DFT results

We ran r2SCAN+D3(BJ) on NbTe3 (space group P21/m) and found that its N(E) within ~0.4 eV of EF is 0.470 states/eV per atom.

When Pt2TeSe6 (space group P-31m) is calculated with optB88-vdW (remark: doubtful: it relaxed to a cell whose proportions differ from the given one's by over 8%), the V/N is 24.1 Å^3/atom.

We ran PBEsol on Sn2CrO6 (space group P42/mnm) (uniaxially strained by -1.6% along [110]) and found that its N(E) within ~0.4 eV of EF is 0.252 states/eV per atom, its spin polarisation near the Fermi level is 99.97 %, its highest spin magnetic moment among all atomic sites is 1.980 μB, its energy relative to the unstrained structure is 3.536 meV/atom and its uniaxial tensile stress (negative in compression) is -5.980 GPa.

When PdRh6Co (space group P4/mmm) is calculated with r2SCAN (remark: doubtful), the V/N is 13.6 Å^3/atom.

We ran r2SCAN on Rb2GeClBr3 (space group Immm) (constrained to the Cs2GeClBr3 lattice) (remark: doubtful) and found that its spectral reflectance at 589 nm is 17.31 % and its absorption index k at 589 nm is 0.592.

When rutile GeO2 (space group P42/mnm) is calculated with B3PW91, the theoretical Eg (direct) is 3.473 eV. Experimentally, GeO2 (P42/mnm) has a band gap of 4.68 eV (rutile, 10 K, optical absorption).

We ran PBEsol on NiBa4 (space group Fdd2) (ε_biax = -1% in the (001) plane) and found that its theoretical bandgap is 0.00 eV.

We ran r2SCAN+rVV10 on MgFeMnV (space group P4/nmm) (remark: doubtful) and found that its N(E) within ~0.4 eV of EF is 0.669 states/eV per atom, its spin polarisation near the Fermi level is -19.91 %, its highest spin magnetic moment among all atomic sites is 3.623 μB and its configurational energy (F-43m ordering taken as zero) is -31.55 meV/atom.

We ran PBEsol on MnCO3 (space group P2/c) (spins parallel) and found that its magnetic moment is 1.00 Bohr magnetons per atom.

We ran MACE-MPA-0 (machine-learned potential) on TiVSi4 (space group F222) and found that its V/N is 13.2 Å^3/atom.

We ran PET-MAD-S 1.6 (machine-learned potential) on ZrTaAg8 (space group C2/m) and found that its V/N is 17.7 Å^3/atom.

We ran PET-OMAD-S (machine-learned potential) on Pt6GeSi2 (space group Cmcm) and found that its bulk modulus K is 209 GPa.

When HgNaTe (space group C2/m) is calculated with HSE06 (remark: doubtful: it relaxed to a cell whose proportions differ from the given one's by over 8%), the theoretical Eg (direct) is 1.835 eV and the hole eff. mass (directional harmonic avg.) is 0.361 m_0.

When Hg2Zn3MgS6 (space group P1) is calculated with PBEsol (remark: without LO-TO splitting), the highest Γ-point phonon frequency is 354 1/cm.

We ran HSE06+D3(BJ) on Hf3SSe5 (space group P31m) and found that its theoretical Eg (direct) is 2.097 eV.

When L10 FeNi (space group P4/mmm) (uniaxially strained by +2.25% along [110]) is calculated with CHGNet 0.3.0 (machine-learned potential), the V/N is 11.2 Å^3/atom. In experiments on unstrained FeNi (P4/mmm), the volume is 11.49 Å³/atom (diffraction).

We ran PET-OMat-S (machine-learned potential) on PdCaPO6 (space group P312) (ε_biax = -3.6% in the (0001) plane) and found that its V/N is 11.3 Å^3/atom.

When HfV2BaO6 (space group P4/mmm) is calculated with r2SCAN, the theoretical bandgap is 0.00 eV.

When CdZnRu4Y6 (space group P4/mmm) is calculated with BEEF-vdW, the N(E) within ~0.4 eV of EF is 0.644 states/eV per atom.

When CuSr (space group I4/mmm) is calculated with vdW-DF-cx, the V/N is 30.5 Å^3/atom.

When Li2CN2 (space group I4/mmm) (ε_biax = -1% in the (001) plane) is calculated with LDA, the CBM effective mass is 0.68 m_0.

When Mn2Zn2N (space group P4/mmm) (on the lattice of Mn2Cu2N) is calculated with PBEsol, the magnetic moment is 1.00 Bohr magnetons per atom.

When Zr2WHfC4 (space group R-3m) is calculated with N12, the formation energy is -0.68 eV atom⁻¹.

We ran PBEsol on UWB4 (space group Cmmm) and found that its V/N is 10.2 Å^3/atom.